DFT results

According to PBEsol, orthorhombic Al4CO4 in Cmc21 has a volume per atom of 12.5 Å³ per atom. In the lab, it shows a volume of 12.46 Å³/atom (diffraction).